Calculated properties

DFT (r2SCAN) predicts that cubic Laves phase erbium dialuminide (331) has a surface energy γ of 1.5 J m-2.

DFT (r2SCAN) gives perovskite barium uranate(IV) (space group #62) a mean atomic volume of 17 Å³/atom.

hybrid DFT (HSE06) predicts that MgO2Zn (space group #33) has a calculated smallest valence-to-conduction band separation at the same k-point of 3.92 eV. Experimentally, MgO2Zn (alloy, P63mc) has a band gap of 4.5 eV (film).

DFT (PBEsol) gives a B_i center in N6Ti4Zr (space group #63) a B binding energy (one added atom) of 0.91 eV, a ΔV on adding one B atom of 1.4 Å3 and a change in the cell's net magnetic moment due to a single boron interstitial of 0.00 μB.

DFT (r2SCAN) gives Ta2MoN2 (space group P4/nmm) a bulk elastic modulus of 329 GPa.

DFT (r2SCAN) gives CSbTi3 (130) (space group #63) a surface energy γ of 1.4 J m-2.

DFT (r2SCAN) predicts that TiV (space group #11) has a mean atomic volume of 16 Å³/atom.

DFT (PBEsol) gives Si2Zr3 (space group #127) a bulk elastic modulus of 142 GPa.

DFT (r2SCAN) predicts that the (102) surface of BaIn6Sn (space group P4/mmm) (remark: perhaps lowered by a distortion) has a surface energy γ of 0.5 J m-2.

DFT (r2SCAN) gives Gd15AcBi16O48 (space group R3) a shear modulus of 35 GPa and a tensile modulus of 91 GPa.

r2SCAN+rVV10 predicts that In2SnTe (space group P4/nmm) has a mass density of 6.67 g/cm3, a decomposition energy ΔEd (compound minus competing phases) of 189 meV per atom, an energy of cohesion of 2.85 eV atom⁻¹ and a D(EF) of 0.39 per eV per atom.

DFT-LDA gives C4GaV8 (space group #12) a mass density of 6.28 g/cm3, a decomposition energy ΔEd (compound minus competing phases) of 33 meV per atom and a D(EF) of 0.77 per eV per atom.

HSE06, as a correction to r2SCAN+rVV10 predicts that Li2O6TeZr (11-26) (space group #146) has a HSE06 depth of the valence band maximum below the vacuum level of 7.58 eV and an EA (HSE06, most stable surface) of 2.67 eV.

rev-vdW-DF2 gives chalcopyrite As2BeSn (space group #122) a mass density of 5.15 g/cm3 and a decomposition energy ΔEd (compound minus competing phases) of -53 meV per atom.

the study of adsorption in HSE06 (starting from r2SCAN's structures) predicts that IrO6Sr4 (11-20) (space group #167) has an E_ads(H) from HSE06 of -1.06 eV.

HSE06+D3 predicts that RbNbSBr4 (space group C2) has a formation energy of -1.2 eV atom⁻¹.

hybrid DFT (HSE06) gives Al15MnO48W8 (space group #5) (remark: the magnetic order is undecided) a maximum magnetic moment on an individual atom of 3.26 μB and a magnetisation μ0M of 0.07 T.

DD-r2SCANH with spin-orbit coupling gives AgAlCd2Se4 (space group #121) a minimum direct energy gap less the fundamental gap with the dielectric-dependent hybrid DD-r²SCANH of 0.00 eV.

DFT (r2SCAN) predicts that Li3MnN3Sr (space group #148) has a shear modulus of 65 GPa and a tensile modulus of 155 GPa.

DFT (r2SCAN) gives Fe6GePb (space group #123) a net magnetic moment μ of 2.0 μ_B/atom.

HSE06+D3 gives Bi3In5Se12 (space group #230) a net magnetic moment μ of 0.0 μ_B/atom.

hybrid DFT (HSE06) gives CdZnGe2As4 (space group I-4) a calculated smallest valence-to-conduction band separation at the same k-point of 0.68 eV, a calculated Eg (with SOC) of 0.60 eV, a mass density of 5.38 g/cm3 and a decomposition energy ΔEd (compound minus competing phases) of 9 meV per atom.

DFT (r2SCAN) predicts that AgNY3 (211) (space group #221) has a surface energy γ of 1.2 J m-2.

r2SCAN+rVV10 predicts that Li4TiS4 (space group I-42m) has a formation energy of -1.5 eV atom⁻¹.

DFT (r2SCAN) predicts that AgInSeTe (space group #24) has a mean atomic volume of 31 Å³/atom.

DFT (PBEsol) gives Al4C6Hf3 (0001) (space group #166) a surface energy γ of 1.2 J m-2.

DFT (r2SCAN) predicts that Lu2MgS4 (space group #227) has an elongation ratio of the Wulff shape of 1, an equilibrium crystal shape (ECS) flatness of 1, a weighted surface energy γ̄ (Wulff shape) of 0.747 J m-2, a formation energy ΔEf for a 5 nm crystallite of -2.008 eV atom⁻¹ and a Wulff shape sphericity Ψ of 0.91.

derived from a search for surface states (r2SCAN) predicts that CaFe2O4-type BaLa2O4 has a semi-local surface gap normalised to the bulk value, Eg,surf/Eg,bulk of 89 %.

a fit to the RPA's screening (on r2SCAN's bands) predicts that SSeZn2 (space group #122) has a range-separation parameter of the model dielectric function of 1.25 Å⁻¹.

DFT (r2SCAN) predicts that AuCdSm (space group #189) (remark: 4f moments left out) has a net magnetic moment μ of 0.0 μ_B/atom.

DFT (r2SCAN) predicts that CHf3N2 (010) (space group #71) has a r²SCAN adsorption energy E_ads of molecularly adsorbed H2 of -0.13 eV.

DFT (PBEsol) predicts that Pb3Zr5 (space group #193) has a bulk elastic modulus of 107 GPa.